DFT results

At the DFT-r2SCAN level, Y13Mg2 intermetallic (space group C2/m) shows an average energy of a set of vacancies of 1.68 eV.
According to r2SCAN+D4, AgSb2Te4 (space group R-3m) has a bulk modulus B0 of 34 GPa.
According to DFT-r2SCAN, dilute-limit As incorporation in Co28Al intermetallic (space group I-43m) has an enthalpy of solution of As of 0.39 eV, a solution energy of As at the solubility limit of 0.80 eV and a ΔV_rel(As) of 3.8 Å3.
At the DFT-r2SCAN level, the zirconium titanium carbide ZrTiC2 (space group R-3m) shows a volume of 11.6 Å³ per atom.
According to r2SCAN+rVV10, the mercury beryllium selenide Hg3BeSe4 (space group I-42m) has a volume of 25.3 Å³ per atom.
At the DFT-r2SCAN level, the (12-2) face of hafnium zirconium oxide HfZrO (space group P21/c) shows a WF of 3.39 eV.
According to the study of doping limits (r2SCAN, against HSE06's band edges), indium(II) oxide (space group I4/mmm) has an n-type doping limit below the conduction band minimum of -1.48 eV, a Fermi-level limit for hole doping, measured upward from the top of the valence band of 0.67 eV and a lower of the two doping limits, each measured into the gap from its band edge of -1.48 eV.
According to the study of a defect (r2SCAN, against HSE06's band edges, with one trapped carrier's self-interaction removed), a magnesium interstitial defect in K2NiF4-type C2S (space group I4/mmm) has a defect formation energy for a midgap Fermi level, minimized over the allowed atomic chemical potentials of 4.20 eV and an interstitial formation energy at mid-gap (elemental reference) of 3.36 eV.
At the DFT-r2SCAN level, orthorhombic strontium metaplumbate shows a ΔEf of -1.93 eV per atom. As measured, it has a formation enthalpy of -949.4 kJ/mol (powder, 298.15 K, isoperibol solution calorimetry in 6M HCl).
According to DFT-r2SCAN, Co3PbSn5 intermetallic (space group C2/m) has a bulk modulus B0 of 86 GPa.
At the r2SCAN+D4 level, Ta3Te2 (space group I4/mmm) shows an exfoliation energy excluding the vdW contribution of 8.6 meV/Å^2.
According to r2SCAN+rVV10, the scandium bismuth selenide Sc5Bi4Se (space group R-3m) has a ΔEf of -1.03 eV per atom.
According to DFT-HSE06, Nd2O2(O2) (space group C2/m) (remark: 4f levels left out) has a calculated bandgap of 5.16 eV.
According to DFT-r2SCAN, CsGaSe2-mC16 (space group C2/c) has an ε∞ (r2SCAN) of 4.17.
At the r2SCAN, against HSE06's band edges level, a strontium interstitial defect in calcium yttrium oxide CaY2O4 (space group Fd-3m) (remark: with a trapped carrier that spread in a larger cell) shows an ionization energy of the deepest defect level, measured from the nearer band edge of 0.83 eV.
At the the study of adsorption in HSE06 (starting from r2SCAN's structures) level, the (110) face of Zn3TeS2 (space group Cmc21) shows an Ead of H using HSE06 of 1.76 eV.
At the DFT-r2SCAN level, the yttrium platinum germanide Y2PtGe (space group P21/m) shows a bulk modulus B0 of 95 GPa.
According to r2SCAN+rVV10, the (130) face of barium zinc arsenide Ba2ZnAs2 (space group Ibam) has a surface formation energy of 0.62 J m⁻².
At the r2SCAN+rVV10 level, the cadmium zinc telluride CdZn4Te5 (space group I-4) shows a calculated density of 5.74 g/cm3, a formation energy with respect to competing phases of 4 meV/atom and a cohesive energy of the solid of 2.58 eV per atom.
According to DFT-r2SCAN, MgTiGa2 intermetallic (space group P4/mmm) has a bulk modulus B0 of 86 GPa.
According to DFT-r2SCAN, half-Heusler ThRhSb has a net magnetization of 0.00 μB per atom.
At the DFT-r2SCAN level, the nickel silicide Ni5Si (space group Cmmm) shows a maximum on-site magnetic moment of 0.46 μB, a magnetization of 0.35 T, an absolute value of the spin polarization at EF of 53 % and an energy gain of the FM state over the most stable alternative spin configuration of 15 meV per magnetic atom.
According to derived from HSE06, and from the study of self-trapping (r2SCAN, with the carrier's self-interaction removed), with any spin-orbit correction, Sr2MgTeO6 (space group C2/m) has a calculated electron polaron level relative to the valence band maximum, with any spin-orbit correction to Eg of 2.71 eV.
At the DFT-r2SCAN level, Cu2In2Se3S (space group C2) shows a bulk modulus B0 of 64 GPa.
According to DFT-HSE06, Mg7ZnSb8F40 (space group P1) has a calculated bandgap of 5.54 eV.
At the r2SCAN+rVV10 level, Sm2Au2Hg intermetallic (space group P4/mbm) shows a calculated density of 12.49 g/cm3, a formation energy with respect to competing phases of 1 meV/atom and a density of states at the Fermi level of 0.75 per eV per atom.
At the DFT-r2SCAN level, ScAsTe (space group Pnma) shows a net magnetization of 0.00 μB per atom.
At the DFT-r2SCAN level, the (11-2) face of manganese indium germanide Mn2In2Ge (space group P-3m1) shows a surface formation energy of 0.78 J m⁻².
According to DFT-r2SCAN, the (110) face of NaGe2N3 (space group Cmc21) has a surface formation energy of 1.25 J m⁻².
According to r2SCAN+U, the (110) face of Ni5SnO4(BO3)2 (space group Pnma) has an ionization potential (IP) of 5.60 eV.
At the G0W0 with the Bethe-Salpeter equation (from r2SCAN) level, ZnIn2SnO6 (space group Ibca) shows a calculated optical gap E_opt from G_0W_0 plus the Bethe-Salpeter equation of 2.86 eV, a lowest zero-momentum exciton energy EX (G0W0/BSE) of 2.86 eV and a calculated exciton binding energy included in the optical gap of 0.18 eV.
At the DFT-r2SCAN level, AgMg2InTe4 (space group I-42m) shows a bulk modulus B0 of 39 GPa.